Computed values

CsLiCl2 [P4/nmm] by r2SCAN+rVV10 -> volume 27.7 A^3/atom
MoO3 [Pm, no. 6] by r2SCAN+rVV10 -> volume 13.5 A^3/atom [lab value: MoO3 (Pnma): volume 12.68 Å³/atom (293 K, diffraction)]